| Crystal | Space group | Case | Functional | Remark | Highest phonon wavenumber at q = 0 (without LO–TO splitting) [cm-1] | measured |
|---|---|---|---|---|---|---|
| GeSc2Se2Te2 | Imm2 | - | PET-OMat-S (machine-learned potential) | without LO-TO splitting | 237 | - |
| indium gallium oxide (InGaO3) | R-3 | +2% biaxial strain in the (0001) plane, other dimensions held | SevenNet-l3i5+D3(BJ) (machine-learned potential) | without LO-TO splitting | 590 | - |
| PdTe2 | - | sheet, -1% biaxial strain in its plane | PBEsol | without LO-TO splitting | 229 | - |
| FeSiAs | F-43m | - | MACE-MPA-0 (machine-learned potential) | without LO-TO splitting | 191 | - |
| magnesium zinc oxide (Mg3ZnO4) | Pm-3m | +0.75% shear strain between [001] and [110] | PBEsol | without LO-TO splitting | 517 | - |
| niobium phosphide (NbP) | I4_1md | - | PET-OMAD-S+D3(BJ) (machine-learned potential) | without LO-TO splitting | 402 | highest zone-centre phonon = 391 cm⁻¹ (single crystal, Raman at room temperature) |
| KLuF4 | R-3m | - | PET-MAD-S 1.6 (machine-learned potential) | without LO-TO splitting | 464 | - |
| Rb2Ge2Cl3I3 | Pmmm | - | rev-vdW-DF2 | without LO-TO splitting | 146 | - |